TaMoN in Cm, no. 8 | PET-OMAD-S (machine-learned potential) | volume: 12 Å³ per atom; vs measured: TaMoN (P4/nmm): volume = 12.34 Å³/atom (diffraction)
TiNb2WC2 in Pm, no. 6, oxygen atom occupying a carbon lattice site (O_C) (next to 5 Nb and 1 Ti), 1 out of 8 | HSE06 | density of states within about 0.4 eV of the Fermi level: 0.297 states/eV per atom